At the PBE level, CuAlCr4S8 in F-43m shows a lattice parameter a of 9.962 angstrom, a D_calc of 3.729 g/cc, a mean nearest-neighbor separation of 2.320 angstrom, a distance from sulfur to the closest atom in its first coordination shell of 2.294 angstrom and a longest S bond length in the first coordination shell of 2.453 angstrom. In the lab, it shows a = 9.903 Å (cubic breathing pyrochlore (A-site ordered spinel), 25 K, powder XRD). According to PBEsol, Sr2NbSnO6 in P4/mmm has a lattice parameter a of 4.052 angstrom, a lattice parameter c of 8.150 angstrom, a D_calc of 5.992 g/cc and a mean nearest-neighbor separation of 2.186 angstrom. According to PBEsol, Pb2ZrRuO6 in P4mm (at 7.5 GPa) has a lattice parameter a of 5.641 angstrom, a lattice parameter c of 3.982 angstrom, a D_calc of 9.207 g/cc, a mean nearest-neighbor separation of 2.094 angstrom and a ⟨dNN⟩ (Ru site, 6-fold coordination) of 1.959 angstrom. According to PBE, CuZn4 in C2/m (+3% uniaxial strain along [100]) has a lattice parameter a of 17.14 angstrom, a b-axis length of 2.726 angstrom, a lattice parameter c of 6.400 angstrom, a D_calc of 7.569 g/cc, a mean nearest-neighbor separation of 2.626 angstrom and a distance from copper to the closest atom in its first coordination shell of 2.621 angstrom. At the PBE+D3(BJ) level, LiZr4N4Cl4 in R-3m (-0.75% biaxial strain in the (0001) plane) shows a lattice parameter a of 3.610 angstrom, a lattice parameter c of 56.43 angstrom, a D_calc of 4.456 g/cc, a mean nearest-neighbor separation of 2.294 angstrom, a distance from zirconium to the closest atom in its first coordination shell of 2.078 angstrom and a longest Zr bond length in the first coordination shell of 2.244 angstrom. According to PBEsol, Li2Cd2NP in R3m has a lattice parameter a of 4.060 angstrom, a lattice parameter c of 19.41 angstrom, a D_calc of 5.100 g/cc and a mean nearest-neighbor separation of 2.328 angstrom. According to PBEsol, B12GeC2 in Cm (-2.4% uniaxial strain along [001]) has a lattice parameter a of 8.895 angstrom, a b-axis length of 5.721 angstrom, a lattice parameter c of 5.443 angstrom, a D_calc of 3.164 g/cc, a mean nearest-neighbor separation of 1.645 angstrom and a distance from germanium to the closest atom in its first coordination shell of 1.919 angstrom. According to PBEsol, GaAl2P3 in C222 has a lattice parameter a of 5.461 angstrom, a b-axis length of 16.38 angstrom, a lattice parameter c of 5.460 angstrom, a D_calc of 2.946 g/cc and a mean nearest-neighbor separation of 2.363 angstrom. At the r2SCAN level, Sc3In3AlN7 in Cm (+1% biaxial strain in the (001) plane) shows a lattice parameter a of 14.08 angstrom, a b-axis length of 3.229 angstrom, a lattice parameter c of 7.796 angstrom, a D_calc of 6.108 g/cc, a mean nearest-neighbor separation of 2.214 angstrom and a distance from aluminum to the closest atom in its first coordination shell of 2.126 angstrom. According to r2SCAN, HfZrN in Cmmm (+2% uniaxial strain along [010]) has a lattice parameter a of 7.494 angstrom, a b-axis length of 7.820 angstrom, a lattice parameter c of 3.263 angstrom, a D_calc of 9.857 g/cc, a mean nearest-neighbor separation of 2.244 angstrom and a distance from nitrogen to the closest atom in its first coordination shell of 2.223 angstrom. At the PBEsol level, ordered Cd0.25Zn0.75S in Pm shows a lattice parameter a of 6.345 angstrom, a b-axis length of 3.852 angstrom, a lattice parameter c of 6.723 angstrom, a D_calc of 4.414 g/cc, a mean nearest-neighbor separation of 2.340 angstrom and a conventional unit-cell parameter β of 90.11 deg. According to LDA, RuNbO4 in Cmmm (+3.6% uniaxial strain along [100]) has a lattice parameter a of 6.676 angstrom, a b-axis length of 6.624 angstrom, a lattice parameter c of 2.964 angstrom, a D_calc of 6.536 g/cc, a mean nearest-neighbor separation of 1.988 angstrom and a distance from ruthenium to the closest atom in its first coordination shell of 1.982 angstrom. According to PBEsol, Co6GeSi5 in Pmm2 (-2.25% uniaxial strain along [001]) has a lattice parameter a of 2.748 angstrom, a b-axis length of 3.433 angstrom, a lattice parameter c of 14.01 angstrom, a D_calc of 7.118 g/cc, a mean nearest-neighbor separation of 2.311 angstrom and a distance from germanium to the closest atom in its first coordination shell of 2.361 angstrom. At the PBE level, PbCd4Se5 in Imm2 (-0.75% biaxial strain in the (010) plane) shows a lattice parameter a of 4.393 angstrom, a b-axis length of 23.01 angstrom, a lattice parameter c of 6.248 angstrom, a D_calc of 5.531 g/cc, a mean nearest-neighbor separation of 2.707 angstrom and a distance from selenium to the closest atom in its first coordination shell of 2.673 angstrom. At the PBEsol level, HfGe4SiN8 in C2/m shows a lattice parameter a of 10.23 angstrom, a b-axis length of 5.874 angstrom, a lattice parameter c of 5.910 angstrom, a D_calc of 6.978 g/cc, a mean nearest-neighbor separation of 1.927 angstrom and a conventional unit-cell parameter β of 125.3 deg. At the PBEsol level, Fe2InO4 in R-3m (-1.5% biaxial strain in the (0001) plane) shows a lattice parameter a of 3.317 angstrom, a lattice parameter c of 25.69 angstrom, a D_calc of 5.911 g/cc, a mean nearest-neighbor separation of 1.983 angstrom, a distance from iron to the closest atom in its first coordination shell of 1.926 angstrom and a longest Fe bond length in the first coordination shell of 2.234 angstrom. In the lab, unstrained Fe2InO4 ((1,1)-type, R-3m) shows a = 3.339 Å. At the PBE level, Sc4In2AlN7 in R3m (-1.5% uniaxial strain along [0001]) shows a lattice parameter a of 3.212 angstrom, a lattice parameter c of 53.70 angstrom, a D_calc of 5.548 g/cc, a mean nearest-neighbor separation of 2.230 angstrom, a distance from aluminum to the closest atom in its first coordination shell of 2.146 angstrom and a longest Al bond length in the first coordination shell of 2.164 angstrom. According to PBE, PbRu3O8 in Cmmm (-1% biaxial strain in the (001) plane) has a lattice parameter a of 6.490 angstrom, a b-axis length of 6.601 angstrom, a lattice parameter c of 6.451 angstrom, a D_calc of 7.671 g/cc, a mean nearest-neighbor separation of 1.976 angstrom and a distance from ruthenium to the closest atom in its first coordination shell of 1.924 angstrom. According to PBEsol, Zr2W3N5 in R-3m (at 20 GPa) has a lattice parameter a of 3.066 angstrom, a lattice parameter c of 37.07 angstrom, a D_calc of 13.27 g/cc, a mean nearest-neighbor separation of 2.133 angstrom and a ⟨dNN⟩ (W site, 6-fold coordination) of 2.134 angstrom. According to PBE, ScAlO3 in R32 has a lattice parameter a of 5.099 angstrom, a lattice parameter c of 13.68 angstrom, a D_calc of 3.881 g/cc, a mean nearest-neighbor separation of 1.968 angstrom, a distance from scandium to the closest atom in its first coordination shell of 2.023 angstrom and a longest Sc bond length in the first coordination shell of 2.216 angstrom. In the lab, ScAlO3 (perovskite, Pnma) shows a density of 4.28 g/cm³. According to PBE, CaZrO3 in Cm has a lattice parameter a of 14.28 angstrom, a b-axis length of 3.358 angstrom, a lattice parameter c of 8.516 angstrom, a D_calc of 4.453 g/cc, a mean nearest-neighbor separation of 2.101 angstrom and a conventional unit-cell parameter β of 100.8 deg. Measurements on CaZrO3 (perovskite type, Pnma) find a density of 4.621 g/cm³ (X-ray cell volume). At the PBEsol level, ordered In0.5Ga0.5Sb in P3m1 (at 1.5 GPa) shows a lattice parameter a of 4.405 angstrom, a lattice parameter c of 7.289 angstrom, a D_calc of 5.803 g/cc, a mean nearest-neighbor separation of 2.671 angstrom, a distance from antimony to the closest atom in its first coordination shell of 2.632 angstrom and a longest Sb bond length in the first coordination shell of 2.793 angstrom. At the PBE level, Zr6Mn6CuZn16 in Fm-3m shows a lattice parameter a of 12.28 angstrom. According to PBE, HfZrTiO6 in Imm2 has a lattice parameter a of 3.571 angstrom, a b-axis length of 5.022 angstrom, a lattice parameter c of 10.59 angstrom, a D_calc of 7.231 g/cc and a mean nearest-neighbor separation of 2.136 angstrom. At the PBE level, PtPdAu6 in P4/mmm (-2.4% biaxial strain in the (001) plane) shows a lattice parameter a of 4.014 angstrom, a lattice parameter c of 8.505 angstrom, a D_calc of 17.97 g/cc, a mean nearest-neighbor separation of 2.838 angstrom, a distance from platinum to the closest atom in its first coordination shell of 2.838 angstrom and a longest Pt bond length in the first coordination shell of 2.929 angstrom. According to PBE, NdCrGe3 in P6_3/mmc has a lattice parameter a of 6.159 angstrom and a lattice parameter c of 5.730 angstrom. In experiments on it, a = 6.126, c = 5.691 Å (295 K, diffraction). At the PBE+U level, NaTi2VF11 in C2/m shows a lattice parameter a of 8.940 angstrom, a b-axis length of 6.665 angstrom, a lattice parameter c of 7.493 angstrom and a conventional unit-cell parameter β of 115.7 deg. According to PBE, AgCu3Al in R3m has a lattice parameter a of 2.750 angstrom, a lattice parameter c of 32.02 angstrom, a D_calc of 7.735 g/cc and a mean nearest-neighbor separation of 2.611 angstrom. According to r2SCAN+D3(BJ), HfSnS4 in P-3m1 (+1.6% uniaxial strain along [11-20]) has a lattice parameter a of 3.644 angstrom, a lattice parameter c of 11.77 angstrom, a D_calc of 5.173 g/cc, a mean nearest-neighbor separation of 2.544 angstrom, a distance from sulfur to the closest atom in its first coordination shell of 2.534 angstrom and a longest S bond length in the first coordination shell of 2.577 angstrom. According to PBEsol, Pb2SnSSe2 in Immm (-0.75% uniaxial strain along [100]) has a lattice parameter a of 4.191 angstrom, a b-axis length of 6.004 angstrom, a lattice parameter c of 12.77 angstrom, a D_calc of 7.477 g/cc, a mean nearest-neighbor separation of 2.949 angstrom and a distance from selenium to the closest atom in its first coordination shell of 2.961 angstrom. At the PBE level, In2GaAl3N6 in Cm (-2.4% biaxial strain in the (001) plane) shows a lattice parameter a of 11.85 angstrom, a b-axis length of 3.194 angstrom, a lattice parameter c of 7.903 angstrom, a D_calc of 5.317 g/cc, a mean nearest-neighbor separation of 1.935 angstrom and a distance from gallium to the closest atom in its first coordination shell of 1.953 angstrom. At the PBEsol level, Zr4CN3 in R-3m (+1.2% biaxial strain in the (0001) plane) shows a lattice parameter a of 3.282 angstrom, a lattice parameter c of 31.49 angstrom, a D_calc of 7.104 g/cc, a mean nearest-neighbor separation of 2.297 angstrom, a distance from nitrogen to the closest atom in its first coordination shell of 2.292 angstrom and a longest N bond length in the first coordination shell of 2.331 angstrom.